First-principles data

Calculations on WP in P-6m2 with DFT (PBE) (remark: without LO-TO splitting) yield a top zone-centre optical mode of 393 cm^-1. Calculations on monoclinic Ni4GeSi3 in #6 with DFT-LDA (remark: doubtful: it includes the strain energy of another functional's geometry) yield a ΔE_f of -0.51 eV/atom. Calculations on an isolated sheet of GaTe (gallium telluride) with HSE06@PBE yield a calculated E_g of 2.02 eV. With PBE+U, we obtain for tetragonal Li2CdFeO3 (lithium cadmium iron oxide) in #136 a net spin moment of 0.00 Bohr magnetons per atom. Calculations on rhombohedral Li2TaNbO6 (lithium tantalum niobium oxide) in #146 with DFT-LDA (remark: doubtful) yield a m_e* of 1.12 m_0. With MACE-MPA-0 (machine-learned potential), we obtain for cubic PtGeAs in #216 a polycrystalline P-wave velocity of 3.986 km s⁻¹, an aggregate shear-wave velocity V_S of 1.695 km s⁻¹ and a Debye temperature derived from elastic moduli of 213.7 K. Calculations on tetragonal K2TaNbO6 (potassium tantalum niobium oxide) in #123 (+3% [110]/[001] shear strain) with DFT (PBEsol) (remark: doubtful) yield a m_e* of 0.40 m_0. Calculations on orthorhombic BaEuAl8 intermetallic in #65 with DFT (PBE) (remark: doubtful) yield a density of electronic states g(E) within roughly 0.2 eV on either side of the Fermi level of 0.363 states/eV per atom and a spin polarization ratio near the Fermi energy of 26.10 %. With DFT (PBE), we obtain for ZnSiN2 in P3m1 (+1% biaxial strain in the (11-20) plane) a unit-cell parameter a of 3.091 Å, a length of lattice vector c of 5.324 Å, a mass per unit volume of 4.616 g/cm^3, a ⟨d_NN⟩ of 1.795 Å, a distance from zinc to the closest atom in its first coordination shell of 1.962 Å and a longest Zn bond length in the first coordination shell of 2.157 Å. With DFT (PBEsol), we obtain for rhombohedral LaOF a static relative permittivity of 14.3. Measurements on AlCl3 (C2/m) find a = 5.914, b = 10.234, c = 6.148 Å (diffraction structure refinement, on the paper's own axes). Measurements on unstrained AlCl3 (C2/m) find a density of 2.44 g/cm³ (288 to 298 K). Calculations on monoclinic AlCl3 (aluminum chloride) in #12 (biaxially strained by -2.25% in the (001) plane) with PBE+D3(BJ) yield a unit-cell parameter a of 5.802 Å, a unit-cell parameter b of 10.04 Å, a length of lattice vector c of 6.202 Å, a mass per unit volume of 2.575 g/cm^3, a ⟨d_NN⟩ of 2.314 Å and a distance from chlorine to the closest atom in its first coordination shell of 2.313 Å. With DFT (PBEsol), we obtain for rhombohedral MgSnCSe in #160 a cell volume per atom of 21.6 Å³/atom.